Simulation summary

Li3TaO4 [P2/c]
functional: hybrid DFT (HSE06)
net magnetic moment μ: 0.00 μB/atom

Dy1 Mg3 [Pm-3m]
functional: DFT (PBE)
remark: 4f levels left out
calculated Eg: 0.00 eV

Ba2ThSnO6 [R-3]
functional: HSEsol
calculated Eg: 5.77 eV

Au1 Mg3 [Pnma]
functional: DFT (r2SCAN)
formation energy per atom: -0.41 eV atom⁻¹

ordered BeBr0.5Cl1.5 [P21]
functional: hybrid DFT (HSE06)
formation energy per atom: -1.45 eV atom⁻¹

Br5 Re3 S2 [R3]
functional: r2SCAN+rVV10
formation energy per atom: -0.51 eV atom⁻¹

BPO4 (boron phosphate) [Pc]
functional: DFT (r2SCAN)
volume: 10.4 Å^3/atom
experimental value: BPO4 (P3121): volume 9.48 Å³/atom (diffraction)

Cl6 Cu2 Ti1 [R-3]
functional: r2SCAN+rVV10
formation energy per atom: -1.33 eV atom⁻¹